Simulation summary

HSE run on Sn2Si2CGe3 (Amm2, No. 38), uniaxial strain ε = -1.5% along [001] (remark: without LO-TO splitting) finished: highest phonon wavenumber at q = 0 (without LO–TO splitting) = 549 cm^-1
HISS+SOC run on TiNbCu (P4/nmm, No. 129) finished: near-Fermi-level density of states (DOS, window half-width ≈ 0.2 eV) = 0.711 states/eV per atom
mBEEF run on LaZr2NbO8 (I-4, No. 82) (remark: doubtful: it includes the strain energy of another functional's geometry) finished: E_form = -3.54 eV/atom
LDA run on Ti2CoAl3 (P4/mmm, No. 123) finished: near-Fermi-level density of states (DOS, window half-width ≈ 0.2 eV) = 0.788 states/eV per atom
r²SCAN run on CuMg3Zn2 (Amm2, No. 38) finished: lowest q = 0 optical phonon frequency ν_opt (minus sign if imaginary) = 69.22 cm^-1
PBEsol+DMFT run on WMoS4 (P-6m2, No. 187) finished: computed band-gap energy = 0.78 eV; vs observed: WMoS4 (alloy, P63/mmc): band gap = 1.4 eV (photoluminescence at ambient conditions)
rev-vdW-DF2 run on TaAgAl (I4mm, No. 107), using the TaPtAl cell parameters finished: computed band-gap energy = 0.00 eV
BLYP run on anti-Ruddlesden–Popper Ca4Bi2O (remark: without LO-TO splitting) finished: highest phonon wavenumber at q = 0 (without LO–TO splitting) = 283 cm^-1